First-principles data

Within HSEsol, cubic Tl₂TeCl₆ (space group Fm-3m) is found to have a theoretical E_g^dir of 3.39 eV, a mass per unit volume of 4.93 g/cm3 and an E_hull (compound itself excluded from the hull) of 7 meV atom⁻¹. orthorhombic KAg₂BS₃ (space group Cmc2₁) was studied in r2SCAN+rVV10, where its theoretical E_g^dir equals 2.22 eV. Within HSE06 hybrid DFT, tetragonal NaBiCd₂F₈ (space group I4/mmm) is found to have a theoretical E_g^dir of 6.09 eV. hexagonal CsNbS₃ (space group P6₃mc) was studied in HSE06 hybrid DFT, where its theoretical E_g^dir equals 1.14 eV. Within HSE06 hybrid DFT, B2O2NH (space group Cc) is found to have a theoretical E_g^dir of 6.78 eV, a mass per unit volume of 1.73 g/cm3 and an E_hull (compound itself excluded from the hull) of 44 meV atom⁻¹. Within r2SCAN+rVV10, orthorhombic LiAu₃S₂ (space group Pccm) is found to have a theoretical E_g^dir of 2.14 eV. triclinic (PHI₃)(PO₂I₂) (space group P1) was studied in HSE06 hybrid DFT, where its theoretical E_g^dir equals 2.59 eV. Within HSE06 hybrid DFT, monoclinic MnF₃ (space group C2/c) is found to have a theoretical E_g^dir of 2.39 eV and a mass per unit volume of 3.42 g/cm3. Experimentally, it has a density of 3.701 g/cm³ (monoclinic, VF3 type, powder, 291 K, X-ray diffraction). Within r2SCAN+U, KCrF6 (space group R-3) is found to have a theoretical E_g^dir of 0.83 eV. Within r2SCAN meta-GGA, hexagonal AgCuO₂ (space group P6₃/mmc) is found to have a theoretical E_g^dir of 0.60 eV. tetragonal CaCdO₂ (space group P4/mmm) was studied in HSE06 hybrid DFT, where its theoretical E_g^dir equals 2.79 eV. When Cd0.5Ca0.5O (alloy, Fm-3m) is measured, the optical gap is 2.83 eV. Within HSE06 hybrid DFT, K2AgBi (space group Cmcm) is found to have a theoretical E_g^dir of 1.48 eV, a mass per unit volume of 4.48 g/cm3 and an E_hull (compound itself excluded from the hull) of -27 meV atom⁻¹. orthorhombic CrVTe₂I (space group Pnma) was studied in r2SCAN+rVV10, where its theoretical E_g^dir equals 0.32 eV. Within HSE06 hybrid DFT, half-Heusler YNiBi is found to have a theoretical E_g^dir of 1.19 eV. Within HSE06 hybrid DFT, tetragonal MgAu₂O₄ (space group I4₁/a) is found to have a theoretical E_g^dir of 2.94 eV. Within HSE06 hybrid DFT, CaMgCu2As2 (space group P21/m) is found to have a theoretical E_g^dir of 0.75 eV. trigonal AsSeI (space group P3m1) was studied in r2SCAN+rVV10, where its theoretical E_g^dir equals 1.41 eV. triclinic CuB₃Se₅ (space group P1) was studied in HSE06 hybrid DFT, where its theoretical E_g^dir equals 2.90 eV. Within HSE06 hybrid DFT, monoclinic LiCuO₂ (space group C2/m) is found to have a theoretical E_g^dir of 2.89 eV and a mass per unit volume of 4.54 g/cm3. Within HSE06 hybrid DFT, monoclinic TlAgSe (space group P2₁/m) is found to have a theoretical E_g^dir of 1.55 eV. Within HSEsol, tetragonal K₂PdCl₄ (space group P4/mmm) is found to have a theoretical E_g^dir of 3.22 eV, a mass per unit volume of 2.70 g/cm3 and an E_hull (compound itself excluded from the hull) of -62 meV atom⁻¹. Measurements on it find an optical gap of 1.83 eV (single crystal, 8 K, optical absorption) and a density of 2.67 g/cm³ (298 K). tetragonal Rb₂PdH₄ (space group P4₂/mnm) was studied in HSE06 hybrid DFT, where its theoretical E_g^dir equals 4.34 eV. orthorhombic Ba₂Be₂HfO₆ (space group Immm) was studied in r2SCAN meta-GGA, where its theoretical E_g^dir equals 5.03 eV. rhombohedral LuF₃ (space group R-3c) was studied in HSE06 hybrid DFT, where its theoretical E_g^dir equals 9.22 eV. Within HSE06 hybrid DFT, orthorhombic Lu₄N₂S₃ (space group Pnnm) is found to have a theoretical E_g^dir of 2.45 eV, a mass per unit volume of 7.89 g/cm3 and an E_hull (compound itself excluded from the hull) of 78 meV atom⁻¹. Within HSE06 hybrid DFT, hexagonal BOF (space group P6₃) is found to have a theoretical E_g^dir of 11.18 eV. Within HSE06 hybrid DFT, LiCN (space group Pmmn) is found to have a theoretical E_g^dir of 6.56 eV and a mass per unit volume of 1.51 g/cm3. In experiments on LiCN (Pnma), the density is 1.075 g/cm³ (298 K). CuSbSCl2 (space group Cmcm) was studied in HSE06+D3, where its theoretical E_g^dir equals 1.49 eV, its mass per unit volume equals 4.68 g/cm3 and its E_hull (compound itself excluded from the hull) equals 38 meV atom⁻¹. Within r2SCAN meta-GGA, 2H-CuInO₂ is found to have a theoretical E_g^dir of 1.17 eV. Within r2SCAN+rVV10, monoclinic Nb₂V₂O₇F₅ (space group Cm) is found to have a theoretical E_g^dir of 1.76 eV. monoclinic Cu₂TeS₃ (space group Cc) was studied in HSE06 hybrid DFT, where its theoretical E_g^dir equals 1.90 eV. Within r2SCAN+U, rhombohedral Ni₃Fe₂GeO₈ (space group R3m) is found to have a theoretical E_g^dir of 2.51 eV.